Computed values

crystal & space group & experimental value & theory & remark & result \\
\hline
RuCu2Co2 & I4/mmm, no. 139 & - & MACE-MPA-0 (machine-learned potential) & - & elastic modulus C44 110.6 GPa \\
wurtzite Si0.5Ge0.5 & - & - & GFN1-xTB (tight binding) & - & elastic modulus C44 29.88 GPa; Hill-averaged Poisson ratio 0.285; theoretical Vickers hardness (Hv, empirical model) 5.744 GPa; longitudinal wave velocity of the polycrystalline aggregate 5.916 km/s; vt (polycrystal) 3.246 km/s; Debye temperature from elastic constants 378.0 K \\
VNbC2 & P-6, no. 174 & - & PET-OMat-S (machine-learned potential) & - & elastic modulus C44 109.6 GPa; Hill-averaged Poisson ratio 0.321; longitudinal wave velocity of the polycrystalline aggregate 7.585 km/s; vt (polycrystal) 3.891 km/s; Debye temperature from elastic constants 581.4 K \\
ordered Ga0.75Al0.25P0.75Sb0.25 & P3m1, no. 156 & - & GFN1-xTB (tight binding) & - & elastic modulus C44 24.67 GPa; Hill-averaged Poisson ratio 0.324; theoretical Vickers hardness (Hv, empirical model) 4.117 GPa; longitudinal wave velocity of the polycrystalline aggregate 5.115 km/s; vt (polycrystal) 2.609 km/s; Debye temperature from elastic constants 304.4 K \\
trigonal Te & - & C44 30.94 GPa (trigonal, single crystal, 298 K), Poisson's ratio 0.33 (hexagonal), longitudinal speed of sound 2610 m/s, transverse speed of sound 1.41 km/s (polycrystal, 98% dense, ultrasonic pulse-echo), Debye temperature 153 K (trigonal) & SevenNet-0 (machine-learned potential) & doubtful: it relaxed to a cell whose proportions differ from the given one's by over 8% & elastic modulus C44 5.99 GPa; Hill-averaged Poisson ratio 0.080; longitudinal wave velocity of the polycrystalline aggregate 1.149 km/s; vt (polycrystal) 0.776 km/s; Debye temperature from elastic constants 78.55 K \\
B2 NiGa & Pm-3m & - & revTPSS & - & elastic modulus C44 106.2 GPa; Hill-averaged Poisson ratio 0.367 \\
ordered Hg0.5Cd0.5S0.5Te0.5 & P-4m2, no. 115 & - & Stillinger-Weber (force field) & - & elastic modulus C44 26.77 GPa; Hill-averaged Poisson ratio 0.315; longitudinal wave velocity of the polycrystalline aggregate 3.403 km/s; vt (polycrystal) 1.768 km/s; Debye temperature from elastic constants 191.5 K \\
InScO3 & R3c & - & MACE-MPA-0 (machine-learned potential) & - & elastic modulus C44 70.86 GPa \\